Formula	Space group	Method	Speed of sound (longitudinal, polycrystalline) [km/s]	Transverse wave speed cT in a polycrystalline solid [km/s]	ΘD (elastic) [K]	expt.
orthorhombic CdHgZn4S2Te4	C222	DFT (PBEsol)	3.691	1.863	208.2	-
orthorhombic GaB2P3	Imm2	DFT-LDA	8.739	5.441	745.7	-
YPdP	F-43m	PET-MAD-S 1.6+D3(BJ) (machine-learned potential)	5.465	2.115	262.4	-
In3AlSb3As	Pmm2	HSE06 hybrid DFT	4.025	2.249	235.4	-
CaMgAsN3	P21	DFT (PBEsol)	7.279	3.920	549.0	-
cubic Cd6SnO8	Fm-3m	DFT (PBEsol)	5.014	2.480	347.2	-
K2Li4BiAs	Pmm2	DFT (PBEsol)	3.261	1.909	213.8	-
ZrTiV2N2	Pm	DFT (PBEsol)	7.669	4.206	611.6	-
monoclinic InGaAlSb3	Cm	DFT (PBEsol)	4.001	2.235	236.7	-
orthorhombic Sc9Hf2Zr	Immm	DFT (PBEsol)	4.578	2.485	291.7	-
cubic YCu4In	F-43m	PET-OMAD-S (machine-learned potential)	4.487	2.454	329.6	Debye temperature 330 K (calorimetric, relaxation calorimetry)
B2 ruthenium aluminide	-	PET-OMAD-S (machine-learned potential)	6.453	3.499	492.4	-